Computed values

hybrid DFT (HSE06) gives PbSb<sub>2</sub>Te<sub>4</sub> (#166) a theoretical band gap of 0.43 eV.
DFT (PBE) predicts that Ba<sub>2</sub>Hf<sub>2</sub>O<sub>5</sub>S (#47) (at 9 GPa) has a volume per atom of 15.7 A^3/atom.
PET-OMAD-S (machine-learned potential) gives MgPbSSe (#160) (-2.4% biaxial strain in the (11-20) plane) a ΔE vs. the undeformed cell of 9.004 meV per atom and a mean biaxial stress (tension positive) of -2.705 GPa.
PBE+D3(BJ) gives ZrSnS4 (P-3m1) an enthalpy of formation of -1.11 eV atom⁻¹.
When LiI (Fm-3m) is measured, the volume is 27.00 Å³/atom (diffraction). DFT (PBE) gives LiI (P63mc) a volume per atom of 33.7 A^3/atom.
DFT (LDA) predicts that TiNiGe<sub>2</sub>Si<sub>2</sub> (#5) has a volume per atom of 13.8 A^3/atom.
DFT (PBEsol) gives Mg3GeZn2O6 (P1) a hole eff. mass (directional harmonic avg.) of 2.039 mₑ.
DFT (LDA) predicts that titanium tungsten carbide (Ti<sub>4</sub>WC<sub>5</sub>) (#166) (+0.8% biaxial strain in the (0001) plane) has an electronic DOS in a window of about ±0.2 eV centered on the Fermi energy of 0.269 states/eV per atom.
rSCAN gives magnesium zinc cadmium selenide (Mg<sub>3</sub>Zn<sub>2</sub>Cd<sub>3</sub>Se<sub>8</sub>) (#6) (remark: doubtful: it includes the strain energy of another functional's geometry) an enthalpy of formation of -1.03 eV atom⁻¹.
PBE+D3(BJ) gives Ta<sub>2</sub>Nb<sub>2</sub>S<sub>5</sub>Te<sub>3</sub> (#8) a density ρ of 7.128 g/cc, a nearest-neighbor distance averaged over all atoms of 2.539 angstrom, an a of 26.16 angstrom, a length of lattice vector b of 3.350 angstrom, a unit-cell edge length c of 5.936 angstrom and a ∠(a, c) of the conventional cell of 102.4 °.
DFT (PBE) predicts that osmium iron boride (Os<sub>9</sub>Fe<sub>3</sub>B<sub>5</sub>) (#38) has an enthalpy of formation of 0.02 eV atom⁻¹.
MACE-MPA-0 (machine-learned potential) gives InGaSTe (Pm) (remark: without LO-TO splitting) a highest phonon wavenumber at q = 0 (without LO–TO splitting) of 307 cm-1.